Calculated properties

At the HSE06 level, Mg3S4Sn (P4/mmm, #123) shows a volume of 20 Å³ per atom. At the r2SCAN level, Al2InP2Sb (I-4m2, #119) shows a volume of 25 Å³ per atom. According to r2SCAN, FLaO3Te (P-1, #2) has a lattice constant a of 4.633 Å, a lattice constant b of 6.932 Å, a lattice constant c of 7.396 Å, a density of 4.729 g/cm³, a mean distance to the nearest neighbour of 2.027 Å and a shortest distance from Te to its first shell of neighbours of 1.847 Å. At the rigid-ion Morse (force field) level, Mg4O8SiTi (F-43m, #216) shows a transverse speed of sound in a polycrystal of 4.833 km/s and an elastic Debye temperature of 738.0 K. According to PBEsol, stannite copper cadmium germanium sulfide has a volume of 19 Å³ per atom. As measured, Cu2CdGeS4 (Pmn21) has a volume of 19.85 Å³/atom (diffraction). At the rMS-RPBEl level, Mg3ScY2 (P4/mmm, #123) shows a computed band gap of 0.0 eV. According to PBEsol, Ge2TaW (Pm, #6) has a mean distance from the Ge site to its 12 nearest neighbours of 2.902 Å. At the r2SCAN level, O4SnZr (I-4m2, #119) (remark: without LO-TO splitting) shows a highest zone-center phonon of 713 cm⁻¹. According to LDA, IrSi2Ta (Pmc21, #26) has a formation energy of -0.3 eV per atom. At the optB88-vdW level, CF2Sc2 (R-3m, #166) (remark: doubtful: it includes the strain energy of another functional's geometry) shows a formation energy of -2.6 eV per atom. According to GFN1-xTB (tight binding), WMo3S8 (P-6m2) (+1.12% shear strain between [1-100] and [0001]) (remark: doubtful: it relaxed to a cell whose proportions differ from the given one's by over 8%) has a lowest optical phonon at the zone centre (negative if imaginary) of 13.96 cm⁻¹. At the PBEsol level, ordered In0.5Ga0.5P0.25As0.75 (Pmm2, #25) shows a lowest optical phonon at the zone centre (negative if imaginary) of 50.06 cm⁻¹.